First-principles data

When nickel (Pm-3n) is calculated with MEAM (force field), the V/N is 11.3 Å³ per atom. As measured, Ni (Fm-3m) has a volume of 10.94 Å³/atom (diffraction). When HfGaS2 (R-3m) is calculated with r²SCAN+rVV10, the V/N is 22.9 Å³ per atom. When Sc4In3N7 (I4mm) is calculated with PBEsol, the V/N is 11.8 Å³ per atom. We ran MACE-MPA-0 (machine-learned potential) on TiGaO3 (R3c) and found that its V/N is 10.6 Å³ per atom. We ran MACE-MPA-0 (machine-learned potential) on YLuFe2In4 (Amm2) and found that its V/N is 21.6 Å³ per atom. We ran r2SCAN on Ca4ZnO5 (I4) (+0.5% biaxial strain in the (001) plane) and found that its V/N is 13.2 Å³ per atom. When Ag5PdAl (P1) is calculated with r2SCAN, the V/N is 16.5 Å³ per atom. We ran PBEsol on Rb2K2AgAuAs2 (Pm) and found that its V/N is 30.4 Å³ per atom.